Computed values

DFT (PBE) predicts that AlB2-type TiB2 (P6/mmm) has a volume of 8.6 Å³/atom. As measured, it has a volume of 8.55 Å³/atom (diffraction).
DFT (PBEsol) gives tetragonal SnGe (I-4m2) (external pressure of 4 GPa) a density of states within about 0.2 eV of the Fermi level of 0.401 states/eV per atom and a mean Fermi velocity of 13.08 10⁵ m/s.
rVV10 gives SnO (Pmn21) (+2.4% biaxial strain in the (010) plane) a volume of 20.4 Å³/atom. Experiment gives unstrained SnO (P4/nmm) a volume of 17.46 Å³/atom (diffraction).
GW (G₀W₀@PBE) predicts that GeSi5 (I-4m2) (-1.5% biaxial strain in the (110) plane, other dimensions held) has a calculated smallest direct gap of 0.986 eV.
DFT (PBEsol) predicts that double perovskite Ba2ScNbO6 (Fm-3m) has a bulk modulus of 160 GPa.
PBE+D3(BJ) predicts that RbAgF3 (Pm-3m) (started as I4/mcm) (remark: doubtful: it includes the strain energy of another functional's geometry) has a formation energy of -1.89 eV/atom.
DFT (PBEsol) gives monoclinic CuCo2AlO4 (C2/m) (-0.75% equibiaxial strain in (001)) a volume of 9.8 Å³/atom.
DFT (PBE) gives purple plague (AuAl2) (Fm-3m) an elastic constant C44 of 49.48 GPa, a Poisson's ratio (Hill average) of 0.338, a longitudinal speed of sound in a polycrystal of 4.562 km/s, a transverse speed of sound in a polycrystal of 2.260 km/s and an elastic Debye temperature of 285.4 K. In experiments on it, the Debye temperature is 192 K (from 197Au recoil-free fraction, Mössbauer recoil-free fraction).
PBE+D2 predicts that tetragonal Fe2Co3Cu3 (P4mm) has a net magnetic moment of 1.29 μB/atom.
GLLB-SC predicts that a sheet of MoSeTe (+1.2% biaxial strain in its plane) has a hole mass (harmonic mean over directions) of 0.586 m_e.
r2SCAN+D3(BJ)-ATM predicts that tetragonal In5PAs4 (I-4) has a volume of 27.6 Å³/atom.
DFT-LDA gives hexagonal manganese(II) sulfide (MnS) (P63/mmc) (remark: not the ground state) a density of states at the Fermi level of 0.570 states/eV per atom, a spin polarisation near the Fermi level of -19.82 % and a largest spin moment on one atom of 1.731 μB. Experimentally, MnS (α, Fm-3m) has an ordered moment of 5 μB (for Mn, 4.2 K).
r2SCAN meta-GGA predicts that cubic Cs2PbSnBr6 (Fm-3m) (+1.6% strain applied along the [001] axis) has a mean electron effective mass of 0.20 m_e.
DFT (PBE) gives monoclinic Pd2Ni2GeSi3 (Pm) (-0.5% equibiaxial strain in (001)) a volume of 14.0 Å³/atom.
DFT (PBEsol) gives tetragonal PbTiO2Se (P4mm) a density of 6.987 g/cm³, a mean distance to the nearest neighbour of 2.164 Å, a lattice constant a of 3.820 Å, a lattice constant c of 5.962 Å and a mean distance from the Se site to its first shell of neighbours of 2.383 Å.
MACE-MPA-0+D3(BJ) (machine-learned potential) predicts that 1T-SnSe2 (P-3m1) (-0.5% biaxial strain in the (0001) plane) has a lowest optical phonon at the zone centre (negative if imaginary) of 117.3 cm⁻¹.
rigid-ion Morse (force field) predicts that GeSi3O8 (C2/m) (+0.5% biaxial strain in the (001) plane) has an energy relative to the unstrained cell of 0.784 meV/atom and a mean in-plane stress, positive in tension of 2.923 GPa.
WC predicts that Pd5NiGe3 (Amm2) has a density of states within about 0.2 eV of the Fermi level of 0.242 states/eV per atom.
DFT (PBEsol) gives monoclinic Sn5S2Se3 (C2/m) a formation energy of -0.45 eV/atom.
rev-vdW-DF2 predicts that hexagonal In2PI (P-6m2) (external pressure of 2 GPa) (remark: doubtful: the gap is so narrow that the bands may be crossed or inverted) has a calculated smallest direct gap of 0.029 eV.
DFT (PBEsol) predicts that Sc4AlInN6 (Pm) has a density of 5.127 g/cm³, a mean distance to the nearest neighbour of 2.185 Å, a lattice constant a of 5.418 Å, a lattice constant b of 3.150 Å, a lattice constant c of 7.699 Å and a β of the conventional cell of 90.53 °.
PW91 gives rhombohedral Cu3TeS3Cl (R3m) (-2.4% equibiaxial strain in (10-10)) a mean electron effective mass of 0.36 m_e.
rev-vdW-DF2 gives tetragonal AuYO2 (P4mm) a volume of 14.1 Å³/atom.
DFT-LDA gives hexagonal WMoSe4 (P-6m2) (-0.8% equibiaxial strain in (0001)) a calculated smallest direct gap of 1.372 eV. Measurements on unstrained WMoSe4 (alloy, P63/mmc) find a smallest direct gap of 1.56 eV (optical absorption at room temperature).
PET-OMat-S (machine-learned potential) gives tetragonal MoZrN2 (P4/mmm) a shear modulus (Hill average) of 90.64 GPa, a Young's modulus (Hill average) of 244.8 GPa, an elastic constant C11 of 409.9 GPa, an elastic constant C12 of 292.5 GPa, an elastic constant C13 of 130.4 GPa and an elastic constant C33 of 524.6 GPa.
DFT (PBE) predicts that K2CdHgCl6 (P4/mmm) (at 4.5 GPa) has a volume of 26.3 Å³/atom.
HSE06@PBE gives monoclinic In3AlP4 (Cm) (-2.4% strain applied along the [001] axis) a calculated smallest direct gap of 1.789 eV. Experiment gives In3AlP4 (alloy, P63mc) a band gap of 2.05 eV (nanostructure, 300 K, cathodoluminescence).
CHGNet 0.3.0 (machine-learned potential) gives cotunnite-type strontium chloride a volume of 27.2 Å³/atom. Experiment gives SrCl2 (Fm-3m) a volume of 28.23 Å³/atom (diffraction).
SevenNet-0 (machine-learned potential) predicts that tetragonal NbZr2O6 (I4/mmm) has a lowest optical phonon at the zone centre (negative if imaginary) of 73.91 cm⁻¹.
HSE06@PBE predicts that Na3As-type sodium antimonide (external pressure of 6 GPa) has a calculated band gap of 1.66 eV. When Na3Sb (α, P63/mmc) at ambient pressure is measured, the band gap is 1.1 eV.
DFT (PBEsol) predicts that Pt4SiGe3 (Pm) (+3% biaxial strain in the (001) plane, other dimensions held) has a density of states within about 0.2 eV of the Fermi level of 0.268 states/eV per atom, an energy relative to the unstrained cell of 30.60 meV/atom and a mean in-plane stress, positive in tension of 9.630 GPa.
MACE-MPA-0 (machine-learned potential) predicts that Zr2SSe3 (C2) (remark: without LO-TO splitting) has a highest zone-center phonon frequency of 323 cm-1.